{"formula": "chalcopyrite CGSe", "sg": "I4̄2d", "experimental value": "band gap = 1.67 eV (chalcopyrite)", "xc": "HSE06", "calculated minimum direct band gap [eV]": 1.306}
{"formula": "zinc metagermanate", "sg": "C2/c", "case": "+1.2% [001] uniaxial strain", "xc": "PET-OMat-S (machine-learned potential)", "atomic volume [Å^3/atom]": 12.6}
{"formula": "rock-salt indium mononitride", "sg": "Fm3̄m", "experimental value": "InN (P63mc): volume = 15.39 Å³/atom (diffraction)", "xc": "MACE-MPA-0 (machine-learned potential)", "atomic volume [Å^3/atom]": 12.9}
{"formula": "CaZnO₂", "sg": "P3m1", "case": "under biaxial strain of -3% in the (112̄0) plane", "xc": "LDA", "frequency of the lowest Γ-point optical mode (negative values denote imaginary frequencies) [1/cm]": 105.2, "average high-frequency dielectric constant": 4.234, "polarization-averaged long-wavelength refractive index": 2.058}